Q: What does a search for surface states (r2SCAN) give for scandium pyrogermanate (space group #227)?
A: The theoretical surface bandgap E$_g$ is 2.94 eV.

Task: estimate the DFT (r2SCAN) result for the (10-1) surface of InGaSnO5 (space group P2/m).
Answer: γ$_{surf}$ 0.98 J m-2

Q: What does DFT (r2SCAN) give for Bi$_3$Sc$_4$Te (space group #65)?
A: The compression modulus is 64 GPa.

Q: What does r2SCAN+rVV10 give for Cu2BeGeS4 (space group I-4)?
A: The net spin moment is 0.00 μB/atom.

Task: estimate the DFT (r2SCAN) result for Sn$_2$GeO$_6$ (space group #136).
Answer: shear modulus μ 111 GPa and Young's modulus 285 GPa

Task: estimate the the RPA on two polymorphs (on r2SCAN's orbitals) result for orthorhombic vanadia (space group #59).
Answer: energy above the other polymorph in the random phase approximation -23 meV per atom

Task: estimate the DFT (r2SCAN) result for oP10-iron tetraboride.
Answer: cell volume per atom 7.1 A^3/atom
Measurements on it find a volume of 7.28 Å³/atom (diffraction).

Q: What does r2SCAN+rVV10 give for AlZnON (space group #29)?
A: The formation energy per atom is -1.73 eV/atom.

Q: What does DFT (r2SCAN) give for the PdPrSb$_2$(102) surface (space group #129)?
A: The work function is 4.05 eV.

Q: What does DFT (r2SCAN) give for Ti40Si32B (space group P2) (no spin)?
A: The cell volume per atom is 14.9 A^3/atom.

Q: What does DFT (r2SCAN) give for AlMg$_6$Li$_2$ (space group #69)?
A: The formation energy per atom is -0.03 eV/atom.

Task: estimate the r2SCAN, averaged at 300 K, over all directions result for Ag2MgSiS4 (space group I-42m).
Answer: average hole effective mass 1.44 m_0

Q: What does hybrid DFT (HSE06) give for ScBiSe$_3$ (space group #11)?
A: The formation energy per atom is -1.15 eV/atom.

Q: What does DFT (r2SCAN) give for InNiSc (space group #189)?
A: The net spin moment is 0.00 μB/atom.

Task: estimate the DFT (r2SCAN) result for ZnSc$_4$S$_2$ (space group #63).
Answer: compression modulus 88 GPa

Task: estimate the DFT (r2SCAN) result for ErVO4 (space group I41/amd) (remark: 4f levels left out).
Answer: theoretical E$_g$ (direct) 3.32 eV

Task: estimate the r2SCAN+rVV10 result for BiGdS$_3$ (space group #161) (remark: the magnetic order is undecided).
Answer: largest atomic magnetic moment 6.96 μB, magnetization 0.00 T and energy change from FM to the most stable non-FM ordering 0.0 meV per magnetic atom

Q: What does DFT (r2SCAN) give for Pb16PdTi15O48 (space group I4mm)?
A: The shear modulus μ is 46 GPa and the Young's modulus is 115 GPa.

Q: What does DFT (r2SCAN) give for the NiAs-type manganese antimonide(10$\bar{1}$1) surface (space group #194)?
A: The γ$_{surf}$ is 0.79 J m-2.

Task: estimate the DFT (r2SCAN) result for the (111) surface of LaGeSb (space group Cmcm).
Answer: work function 3.79 eV

Q: What does DFT (r2SCAN) give for CsMo3O9 (space group C2/m)?
A: The net spin moment is 0.00 μB/atom.

Task: estimate the r2SCAN, against HSE06's band edges result for the As$_{\mathrm{S}}$ defect in Cd$_5$OS$_4$ (space group #119).
Answer: peak emission energy E$_{em}$ of the defect 0.83 eV and classical barrier for nonradiative carrier capture 0.54 eV

Task: estimate the r2SCAN+rVV10 result for FeKP (space group #129).
Answer: theoretical E$_g$ (direct) 0.48 eV

Task: estimate the hybrid DFT (HSE06) result for hafnium tungstate (space group #15).
Answer: theoretical E$_g$ (direct) 5.12 eV, ρ 7.86 g/cc and signed distance to the hull of all other phases (positive above) 37 meV per atom

Q: What does DFT (r2SCAN) give for ReTeSe (space group P-1) (remark: with spin-orbit coupling)?
A: The signed distance to the hull of all other phases (positive above) is 56 meV per atom.

Q: What does DFT (r2SCAN) give for In$_2$Y$_4$O (space group #139)?
A: The crystal elongation from the Wulff construction is 1, the flatness of the equilibrium crystal habit is 1.32, the area fraction of the dominant facet family in the Wulff shape is 32 %, the weighted surface energy of the Wulff shape is 0.99 J m-2, the formation energy ΔE$_f$ for a 5 nm crystallite is -1.093 eV/atom and the sphericity (Wulff construction) is 0.92.

Q: What does DFT (LDA) give for Hf$_4$InN$_3$ (space group #194)?
A: The formation energy per atom is -1.69 eV/atom.

Q: What does DFT (r2SCAN) give for Zn$_2$Pt$_2$Ba$_3$As$_4$ (space group #164)?
A: The compression modulus is 68 GPa.

Task: estimate the r2SCAN+rVV10 result for Ca5Al2Sb6 (space group Pbam).
Answer: net spin moment 0.00 μB/atom

Q: What does DFT (r2SCAN) give for hafnium carbodiimide (space group #60)?
A: The electron effective mass for density of states calculations is 1.22 m_0, the hole density-of-states effective mass is 1.71 m_0, the smallest vertical gap to the next band up among states near the conduction band edge is 0.14 eV, the minimum directional electron effective mass is 0.60 m_0, the heaviest principal electron mass is 2.45 m_0 and the energy separation between the CBM and the opposite-spin conduction band edge is 0.00 eV.

Q: What does r2SCAN+rVV10 give for Zr2AuSb4 (space group P-4m2) (no spin)?
A: The formation energy per atom is -0.46 eV/atom.

Task: estimate the r2SCAN+rVV10 result for AlZn$_2$CuSe$_4$ (space group #121).
Answer: formation energy per atom -0.78 eV/atom